DFT results

With CAM-B3LYP, we obtain for Sr2AuN in R-3m a computed lowest direct band-gap energy E<sub>dir</sub> of 4.088 eV.

With r²SCAN, we obtain for KHCl<sub>2</sub> in R-3m a static ε<sub>r</sub> of 9.3.

Calculations on RbTaF6 in Fm-3m with HSE yield a computed E<sub>gap</sub> of 8.81 eV.

Calculations on CdSn<sub>2</sub>S<sub>2</sub>Se in P3m1 with rev-vdW-DF2 yield a volume per atom of 25.0 Å3/atom.

With GGA-PBEsol, we obtain for MoVSi<sub>4</sub> in C2/m a bulk modulus B<sub>0</sub> of 202 GPa.

With GGA-PBEsol, we obtain for Al<sub>2</sub>IrPt in Fm-3m (remark: doubtful: the cell is unstable against strain in DFT) an elastic stiffness coefficient c<sub>11</sub> of 148.1 GPa, an elastic stiffness coefficient c<sub>12</sub> of 258.5 GPa and an elastic stiffness coefficient c<sub>44</sub> of 109.6 GPa.

Calculations on KGaPH in P3m1 with HSE yield a computed E<sub>gap</sub> of 2.74 eV.

Calculations on ZnPb<sub>3</sub>STe<sub>3</sub> in R3m with PET-OMAD-S (machine-learned potential) yield an elastic stiffness coefficient c<sub>44</sub> of 21.79 GPa, a Poisson's ratio from the Hill-averaged bulk and shear moduli of 0.373, an aggregate compressional wave velocity V<sub>P</sub> of 2.831 km s⁻¹, a transverse acoustic velocity v<sub>T</sub> in polycrystalline form of 1.276 km s⁻¹ and a θ<sub>D</sub> from elastic constants of 140.2 K.

Calculations on AlCu<sub>2</sub>Ir in I4/mmm with MACE-MPA-0 (machine-learned potential) yield a volume per atom of 13.1 Å3/atom.

Calculations on In<sub>2</sub>Ga<sub>4</sub>PSb<sub>5</sub> in P3m1 (under biaxial strain of -2.4% in the (11-20) plane) with GGA-PBEsol (remark: without LO-TO splitting) yield a highest Γ-point phonon frequency of 345 cm^-1.

With GGA-PBEsol, we obtain for Ga<sub>2</sub>O<sub>3</sub> in Pbcn (under biaxial strain of +1% in the (100) plane) a lowest optical phonon frequency at Γ (imaginary shown as negative) of 131.2 cm^-1, a one-third of the trace of the high-frequency dielectric tensor of 4.734 and a long-wavelength index of refraction (isotropic average) of 2.176. When unstrained Ga2O3 (C2/m) is measured, the refractive index is 1.84 (single crystal, at 980 nm, lower of two values). When unstrained Ga2O3 (β, C2/m) is measured, the electronic permittivity is 3.57.

With WC, we obtain for SnAs in P6<sub>3</sub>/mmc a computed E<sub>gap</sub> of 0.00 eV.

With MACE-MPA-0+D3(BJ) (machine-learned potential), we obtain for Zn<sub>5</sub>MgSSe<sub>5</sub> in Pm a G<sub>H</sub> of 24.74 GPa, an E<sub>VRH</sub> of 65.70 GPa, a Poisson's ratio from the Hill-averaged bulk and shear moduli of 0.328, an aggregate compressional wave velocity V<sub>P</sub> of 4.520 km s⁻¹, a transverse acoustic velocity v<sub>T</sub> in polycrystalline form of 2.287 km s⁻¹ and a θ<sub>D</sub> from elastic constants of 269.3 K.

Calculations on SnMgK<sub>2</sub>S<sub>4</sub> in I-42m (constrained to the K<sub>2</sub>MgGeS<sub>4</sub> lattice) with r²SCAN yield a lowest optical phonon frequency at Γ (imaginary shown as negative) of 94.22 cm^-1, a one-third of the trace of the high-frequency dielectric tensor of 4.261, a long-wavelength index of refraction (isotropic average) of 2.064 and a double refraction (n<sub>e</sub> − n<sub>o</sub>) of 0.135.

Calculations on Cs<sub>2</sub>TeCl<sub>4</sub>I<sub>2</sub> in I4/mmm with PBEsol+D3 yield a volume per atom of 34.5 Å3/atom.

Calculations on CdAg<sub>2</sub>Ce in Fm-3m with r²SCAN (remark: doubtful) yield a lowest optical phonon frequency at Γ (imaginary shown as negative) of 62.70 cm^-1.

Calculations on AlBiF<sub>6</sub> in R-3 with HSE06+BSE yield a binding energy of the first direct exciton of 1.433 eV, a lowest optically allowed excitonic transition energy of 5.641 eV and a refractive index at 589 nm including excitonic effects of 1.692.

With r²SCAN, we obtain for CuGe<sub>2</sub>Sb<sub>3</sub> in Cm a lattice constant a of 7.422 Å, a b of 12.82 Å, a lattice constant c of 4.289 Å, a calculated density of 5.726 g/cm³, an average nearest-neighbor distance of 2.561 Å and a mean bond length at the Sb site for 4-fold coordination of 2.626 Å.

With HISS, we obtain for CuIrWNb in Pmm2 a computed E<sub>gap</sub> of 0.00 eV.

Calculations on Al<sub>3</sub>BN<sub>3</sub>P in P3m1 (constrained to the Ga<sub>3</sub>BN<sub>3</sub>P lattice) with HSE yield a computed E<sub>gap</sub> of 2.02 eV.

Calculations on Ta<sub>2</sub>O<sub>5</sub> in Pmmn (under biaxial strain of -0.8% in the (100) plane) with r²SCAN yield a volume per atom of 13.7 Å3/atom. In experiments on unstrained Ta2O5 (Pmmm), the volume is 12.73 Å³/atom (diffraction).

Calculations on ordered Hf<sub>0.5</sub>Ti<sub>1.5</sub>Zn in P-3m1 (constrained to the HfTi<sub>3</sub>Al<sub>2</sub> lattice) with HSE yield a DOS within ~0.2 eV of E<sub>F</sub> of 0.317 states/eV per atom, a spin polarisation near the Fermi level of -17.66 % and a largest on-site spin moment of 1.304 Bohr magnetons.

Calculations on YMn2Ga2C in P4/mmm with r²SCAN yield a net magnetization of 0.89 μ_B/atom.

Calculations on Al<sub>2</sub>AgCuO<sub>4</sub> in P-6m2 ((1,1) superlattice) with r²SCAN yield a formation energy from the elements of -2.28 eV/atom.